[PET-OMAD-S (machine-learned potential)] Bi3Sb2Se [Immm]: bulk modulus B = 57 GPa
[MACE-MPA-0 (machine-learned potential)] Y3GeS2 [C2/c]: bulk modulus B = 76 GPa
[DFT (LDA)] CdGeSe [P3m1]: bulk modulus B = 60 GPa
[DFT-PBEsol] BiAgRbCs [Amm2]: bulk modulus B = 14 GPa
[PET-OMat-S (machine-learned potential)] AgPt4Eu [F-43m] (remark: not the ground state): bulk modulus B = 143 GPa
[MACE-MPA-0 (machine-learned potential)] CoOsZrHf [F-43m]: bulk modulus B = 180 GPa
[DFT-PBEsol] SnMn8 [I4/mmm]: bulk modulus B = 249 GPa
[MACE-MPA-0 (machine-learned potential)] Ta6VZr3Si8 [P1]: bulk modulus B = 182 GPa
[DFT-PBEsol] Ga4Cu3PdY2 [P-4m2]: bulk modulus B = 108 GPa
[Stillinger-Weber (force field)] HgS [R3m]: bulk modulus B = 69 GPa [observed: HgS (P3221): bulk modulus = 19.4 GPa (powder, high-pressure X-ray diffraction to 20 GPa)]
[MACE-MPA-0 (machine-learned potential)] AlCrTi4N2 [P-6m2]: bulk modulus B = 154 GPa
[DFT-r2SCAN] Sn3Mg2O8 [C2/m], using the Mg2Ru3O8 cell parameters: bulk modulus B = 212 GPa
[PET-MAD-S 1.6 (machine-learned potential)] Ga4InLi2 [C2/m] (remark: doubtful: it relaxed to a cell whose proportions differ from the given one's by over 8%): bulk modulus B = 38 GPa
[PET-OMAD-S (machine-learned potential)] Pb3Si4C2Ge5 [R3m]: bulk modulus B = 67 GPa
[DFT-HSE06] Ag2Ir2Ca3SrN2 [Fmmm]: bulk modulus B = 80 GPa
[DFT-PBEsol] CuRhSc2 [Fm-3m]: bulk modulus B = 124 GPa
[GAM] NbPt2Ni [I4/mmm]: bulk modulus B = 214 GPa
[PET-OMat-S (machine-learned potential)] CoIrSc2 [I41/amd]: bulk modulus B = 136 GPa
[GFN1-xTB (tight binding)] GaIn2N3 [P-4m2]: bulk modulus B = 84 GPa
[PET-OMat-S (machine-learned potential)] Pd3IrGe2Si2 [P4mm]: bulk modulus B = 147 GPa
[DFT-HSE06] WNiSb2 [P63/mmc]: bulk modulus B = 148 GPa
[EAM (force field)] Pd8CuAg [P4/m]: bulk modulus B = 180 GPa
[PET-MAD-S 1.6 (machine-learned potential)] K4Na2PBi [P-6m2]: bulk modulus B = 15 GPa
[PET-OMat-S (machine-learned potential)] VTiCr2N4 [Cm]: bulk modulus B = 250 GPa
[DFT-r2SCAN] Cd2MgTe3 [Imm2]: bulk modulus B = 40 GPa
[rev-vdW-DF2] MnCrV2 [Fm-3m]: bulk modulus B = 244 GPa
[DFT-PBEsol] Ga3Se3S [R-3m]: bulk modulus B = 67 GPa
[DFT-r2SCAN] LaB6 [Pm-3m]: bulk modulus B = 180 GPa [observed: bulk modulus = 173 GPa (CaB6 type)]
[DFT-PBEsol] PtRhScMg [F-43m]: bulk modulus B = 145 GPa
[optB86b-vdW] AlIrTaLi [F-43m]: bulk modulus B = 185 GPa
[PET-MAD-S 1.6+D3(BJ) (machine-learned potential)] Ga2In4Se5S [P3m1]: bulk modulus B = 31 GPa
[HSE12] MgSc2O [R-3m]: bulk modulus B = 84 GPa